Calculated properties

formula; symmetry; system; method; remark; result; measured
Al4 Ga3 N8 Y1; Cm; -; GGA-PBEsol; -; mean electron effective mass 0.25 m_e; -
NaLaTi2O6 (sodium lanthanum titanate); I-42m; -; optB88-vdW; doubtful; mean electron effective mass 0.72 m_e; -
Ge1 N4 Si2; Pm; -1% uniaxial strain along [001]; PET-OMAD-S+D3(BJ) (machine-learned potential); -; "energy relative to the unstrained cell 0.897 meV/atom; uniaxial stress, positive in tension -2.540 GPa"; -
NbC; F-43m; -; PET-OMAD-S (machine-learned potential); -; volume 13.8 Å³/atom; NbC (Fm-3m): volume 11.16 Å³/atom (diffraction)
S4 Se2 Zr3; P-1; +1% biaxial strain in the (001) plane; GGA-PBEsol; -; computed band gap 0.61 eV; -
Mg1 Mn7 O8; Cm; -; PBE+U; -; volume 13.7 Å³/atom; -
Al2AsN; P4/mmm; -3% uniaxial strain along [100]; PET-MAD-S 1.6 (machine-learned potential); -; volume 13.3 Å³/atom; -
Ge5SiN8; I-4; +1% biaxial strain in the (001) plane; GGA-PBEsol; -; computed band gap 2.00 eV; -